DFT (r2SCAN) predicts that the (100) face of PtCu₃ (space group I4/mmm) (5.6 Å slab) has a work function of 4.9 eV.

DFT (PBEsol) gives a neutral Hg vacancy in CaHg2 (space group P6/mmm) (36-atom cell) a density of states within about 0.4 eV of the Fermi level of 0.521 states/eV per atom.

hybrid DFT (HSE06) gives a N atom occupying an O lattice site (N_O) (next to 1 Hf and 2 V) in V₄HfTiO₁₀ (space group Amm2) (substitution level 1/30) a substitution energy of 3.7 eV.

r2SCAN+rVV10 gives Cd substituting for Sb (9-fold site) in Ti2SiSb3 (space group P-4m2) (1 in 12) (remark: doubtful: the average over energy may be far from the value at the Fermi level itself, and can even change the other way) a density of states within about 0.4 eV of the Fermi level of 0.433 states/eV per atom.

hybrid DFT (HSE06) gives WMo₄Al (space group P-1) a theoretical band gap of 0.0 eV.

DFT (PBEsol) gives the (100) surface of BaMgBi2 (space group P4/nmm) (4.7 Å film) an electron affinity of 3.0 eV.

DFT (PBEsol) gives a neutral C interstitial defect (Cᵢ) in ZrBi (space group P2₁3) (periodic cell with 32 atoms) a density of states within about 0.4 eV of the Fermi level of 0.469 states/eV per atom.

DFT (r2SCAN) predicts that a Zn atom occupying an In lattice site (Zn_In) (4-fold site) in In₂CuAu₃Sn₃ (space group P3m1) (substitution level 1/8) has a lattice constant a of 4.586 Å, a lattice constant c of 11.16 Å, a mean distance from the doped site to its 4 nearest neighbours of 2.699 Å and a change in volume per atom of -1.213 %.

hybrid DFT (HSE06) gives the (110) face of MnP-type PtGe (space group Pnma) (9.4 Å slab) a theoretical band gap of 0.0 eV. As measured, bulk PtGe (Pnma) has a band gap of 0 eV (a metal, no gap).

vdW-DF3-opt2 predicts that the (10-10) face of Cu₅Al (space group P-62m) (7.6 Å slab) has a density of states within about 0.2 eV of the Fermi level of 0.336 states/eV per atom.

TASK predicts that a neutral Nb vacancy defect (Vac_Nb) (site 1 of 2) in Nb₂WSe₂Te₄ (space group P3m1) (periodic cell with 36 atoms) has a density of states within about 0.4 eV of the Fermi level of 0.393 states/eV per atom.

DFT (LDA) gives the (100) face of SnSi₄C (space group Imm2) (7.1 Å slab) a density of states within about 0.2 eV of the Fermi level of 0.301 states/eV per atom.

MACE-MPA-0+D3(BJ) (machine-learned potential) predicts that TaNbCl₆Br₂ (space group C2) has a volume of 26 Å³ per atom.

DFT (PBEsol) gives the (11-20) face of RuCo₂Ni (space group P-6m2) (5.1 Å slab) a net magnetic moment of 1.1 μB per atom.

AM05 gives Zr₅Ga₂Sb (space group Fmmm) a density of states within about 0.4 eV of the Fermi level of 1.140 states/eV per atom.

DFT (PBEsol) gives the (11-20) surface of Co3Ni2 (space group R-3m) (6.1 Å film) a net magnetic moment of 1.3 μB per atom.

r2SCAN+SOC gives a neutral Ru vacancy defect (Vac_Ru) in Hf₂Ru₆C (space group Fm-3m) (periodic cell with 36 atoms) a density of states within about 0.4 eV of the Fermi level of 0.889 states/eV per atom.

DFT (PBEsol) gives W substituting for Al in MnAl (space group Pm-3m) (6.25% W) a density of states within about 0.4 eV of the Fermi level of 0.945 states/eV per atom, a spin polarisation near the Fermi level of -76.35 %, a net spin moment of the cell of 26.57 μB and a largest spin moment on one atom of 1.915 μB.

DFT (PBEsol) gives a (100)-cut slab of Ca₃Mg₂Al₇ (thickness t ≈ 14 Å (ordered-cell indices), Ga substitution at the outermost Al sites) (remark: doubtful: a label or description may not fit the structure that was computed) a height between the outermost atoms of 12.66 Å and a distance from a replaced site to the nearest atom of the rest of the film of 2.740 Å.

DFT (r2SCAN) predicts that a neutral Cd vacancy defect (Vac_Cd) (site 5 of 5) in Cd₅S₄Se (space group Cm) (periodic cell with 30 atoms) has a mean outward shift of the defect site's first shell of neighbours of -0.209 Å and a largest shift of a host atom of 0.242 Å.

DFT (PBEsol) gives CsK₃Mg₂Pb₂ (space group Pm) a formation energy of -0.1 eV per atom.

DFT (r2SCAN) predicts that Sc6GeSe2S3 (space group C2/m) has a lattice constant a of 6.550 Å, a lattice constant b of 11.35 Å and a lattice constant c of 6.554 Å.

DFT (r2SCAN) predicts that a neutral Pb vacancy (site 4 of 4) in Pb7S2Se2Te3 (space group C2/m) (42-atom cell) has a mean outward shift of the defect site's first shell of neighbours of 0.192 Å and a largest shift of a host atom of 0.207 Å.

DFT (r2SCAN) gives a Si atom occupying a Sb lattice site (Si_Sb) in Ca₃NSb (space group P6₃/mmc) (substitution level 1/6) a lattice constant a of 6.839 Å, a lattice constant c of 5.886 Å, a mean distance from the doped site to its 12 nearest neighbours of 3.480 Å and a change in volume per atom of -1.719 %.